DFT results

Q: What does PBE give for Ga2AlAs3 (Cm)?
A: The lattice constant a is 21.09 Å, the lattice constant b is 4.063 Å, the lattice constant c is 7.032 Å, the density is 4.573 g/cm³ and the mean distance to the nearest neighbour is 2.484 Å.

Q: What does PBE give for Cr5Te8 (P-3m1) (P = 2 GPa)?
A: The lattice constant a is 7.818 Å, the lattice constant c is 5.998 Å, the density is 6.700 g/cm³ and the mean distance to the nearest neighbour is 2.713 Å.

Task: estimate the r²SCAN result for TaV2CN2 (Amm2).
Answer: lattice constant a 2.728 Å, lattice constant b 8.550 Å, lattice constant c 4.918 Å, density 9.349 g/cm³, mean distance to the nearest neighbour 2.122 Å and shortest distance from Ta to its first shell of neighbours 2.168 Å

Task: estimate the PBE result for Cs3Rb2Cl5 (P4/mmm).
Answer: lattice constant a 4.123 Å, lattice constant c 20.65 Å, density 3.533 g/cm³ and mean distance to the nearest neighbour 3.554 Å

Q: What does PBE give for Sc4GaN5 (R-3m)?
A: The lattice constant a is 3.171 Å, the lattice constant c is 38.36 Å, the density is 4.766 g/cm³ and the mean distance to the nearest neighbour is 2.227 Å.

Q: What does PBEsol give for CdHgZnTe3 (P3m1) (-3.6% (0001) biaxial strain)?
A: The lattice constant a is 4.332 Å, the lattice constant c is 11.35 Å, the density is 6.856 g/cm³, the mean distance to the nearest neighbour is 2.690 Å, the shortest distance from Zn to its first shell of neighbours is 2.616 Å and the longest distance from Zn to its first shell of neighbours is 2.642 Å.

In the lab, unstrained MgMnGe (P4/nmm) shows a = 3.963, c = 6.55 Å (diffraction).
Q: What does PBE give for MgMnGe (P4/nmm) ([001] axis strained uniaxially by -0.75%)?
A: The lattice constant a is 3.890 Å, the lattice constant c is 6.463 Å, the density is 5.158 g/cm³, the mean distance to the nearest neighbour is 2.583 Å, the shortest distance from Mn to its first shell of neighbours is 2.486 Å and the longest distance from Mn to its first shell of neighbours is 2.890 Å.

Task: estimate the PBEsol result for Co3Pd2 (I4/mmm) (no spin).
Answer: lattice constant a 2.587 Å, lattice constant c 17.68 Å, density 10.94 g/cm³ and mean distance to the nearest neighbour 2.488 Å